LAK predicts that PbSiAs2 (space group P3m1) has a calculated E_gap of 0.0 eV. r2SCAN meta-GGA gives Ba2ScTaO6 (space group P4/mmm) a lowest optical phonon frequency at Γ (imaginary shown as negative) of -98.31 cm^-1. MACE-MPA-0 (machine-learned potential) gives FePtPdNi (space group Pmmm) (-1.2% (001) biaxial strain) an E(ε) − E(0) of 3.214 meV per atom and an avg. in-plane stress (+ = tension) of -3.280 GPa. revPBE predicts that PtNi3Si4 (space group Pm) (-0.5% (001) biaxial strain) has a near-Fermi-level density of states (DOS, window half-width ≈ 0.2 eV) of 0.301 states/eV per atom, an E(ε) − E(0) of 0.612 meV per atom and an avg. in-plane stress (+ = tension) of -1.417 GPa. PET-OMAD-S (machine-learned potential) predicts that Hf2Ti2C3N (space group R3m) (uniaxial strain ∥ [1-100]: +1.6%) has a volume of 11 A^3/atom. DFT (PBE) predicts that CrAl3O6 (space group R3) (remark: doubtful: it includes the strain energy of another functional's geometry) has a formation enthalpy of -2.7 eV per atom. DFT-LDA predicts that Ti4MoC2N3 (space group R3m) has a formation enthalpy of -1.6 eV per atom. r2SCAN meta-GGA gives BaSnS2 (space group P21/c) (+1% uniaxial strain along [010]) an average electron effective mass of 0.61 mₑ. DFT (PBEsol) gives Nd2MnO4 (space group Fmmm) (on the lattice of Nd2CoO4) a net magnetic moment μ of 0.0 Bohr magnetons per atom. r2SCAN meta-GGA predicts that LiCuCl2 (space group R-3m) (external pressure of 12 GPa) has a lattice parameter a of 3.428 Å, a cell length c of 16.52 Å, a ρ_calc of 4.188 g/cm3, an average nearest-neighbour interatomic distance of 2.403 Å, a shortest center-to-vertex distance in the Cl coordination polyhedron of 2.394 Å and a maximum distance from Cl to its first-shell neighbors of 2.428 Å. PET-OMat-S (machine-learned potential) gives Ga5AlN6 (space group P31m) (+3% (0001) biaxial strain) an E(ε) − E(0) of 25.19 meV per atom and an avg. in-plane stress (+ = tension) of 10.86 GPa. SevenNet-l3i5 (machine-learned potential) gives Hf5Nb3C8 (space group P4mm) (remark: without LO-TO splitting) a maximum zone-center phonon frequency (no LO-TO splitting) of 658 cm^-1. r2SCAN meta-GGA predicts that TiW3Co8 (space group P-4m2) has a net magnetic moment μ of 1.2 Bohr magnetons per atom. SevenNet-l3i5 (machine-learned potential) gives Ca2ZrVS6 (space group P-3m1) a volume of 23 A^3/atom. DFT (PBEsol) predicts that MgHg2ZnSe4 (space group C2) has a volume of 26 A^3/atom. PET-MAD-S 1.6 (machine-learned potential) predicts that TiNb2N3 (space group C2/m) (Immm atomic arrangement) has a relative energy vs. C2/m ordering of -2.536 meV per atom. revTPSS predicts that HfVO4 (space group Pmc21) has a calculated E_gap of 0.0 eV. SevenNet-l3i5 (machine-learned potential) gives Pb2NbZrO6 (space group P4/mmm) (remark: without LO-TO splitting) a maximum zone-center phonon frequency (no LO-TO splitting) of 694 cm^-1. PET-OMat-S (machine-learned potential) predicts that Hf2Nb (space group P-3m1) has a lowest optical phonon frequency at Γ (imaginary shown as negative) of -68.11 cm^-1. TPSS predicts that Ni2GaSb (space group Pmn21) has a near-Fermi-level density of states (DOS, window half-width ≈ 0.2 eV) of 0.310 states/eV per atom. MACE-MPA-0 (machine-learned potential) predicts that AuZn3 (space group P-6m2) has a bulk modulus K of 78 GPa. DFT (PBEsol) predicts that zirconium carbide (space group P63mc) (-3% biaxial strain in (0001), no Poisson relaxation) has an average nearest-neighbour interatomic distance of 2.131 Å, a shortest center-to-vertex distance in the C coordination polyhedron of 2.117 Å and a maximum distance from C to its first-shell neighbors of 2.168 Å. PET-OMat-S (machine-learned potential) gives CaHgGeSe3 (space group P-6) a formation enthalpy of -0.6 eV per atom. HSE06 hybrid DFT predicts that copper aluminum ditelluride (space group I-42d) has a calculated E_gap of 1.8 eV. In the lab, it shows a band gap of 2.06 eV (chalcopyrite, 300 K). HSE06 hybrid DFT predicts that rock-salt RbF (space group Fm-3m) has a calculated E_gap of 7.3 eV. Experiment gives RbF (Fm-3m) a band gap of 10.3 eV. DFT (PBE) gives SnGeSi2O8 (space group Pmmm) an average electron effective mass of 0.28 mₑ. DFT (PBE) predicts that Bi2RuAlO6 (space group Fm-3m) (external pressure of 8 GPa) has a near-Fermi-level density of states (DOS, window half-width ≈ 0.2 eV) of 0.440 states/eV per atom and a spin polarization P close to the Fermi level of -21.19 %. r2SCAN+rVV10 gives VMoSe2Te2 (space group P3m1) a calculated E_gap of 0.0 eV. DFT (PBE) predicts that Ge3SnO8 (space group C2/m) has a calculated E_gap of 0.9 eV. SevenNet-l3i5 (machine-learned potential) predicts that GeSi3O8 (space group P321) (P321 order with 50% unlike pairs) has a formation enthalpy of -2.5 eV per atom. r2SCAN meta-GGA gives InTiO3 (space group Pm-3m) a near-Fermi-level density of states (DOS, window half-width ≈ 0.2 eV) of 0.263 states/eV per atom. rSCAN gives ScRe2SiC (space group Cmcm) (in the unit cell of YRe2SiC) a near-Fermi-level density of states (DOS, window half-width ≈ 0.2 eV) of 0.464 states/eV per atom.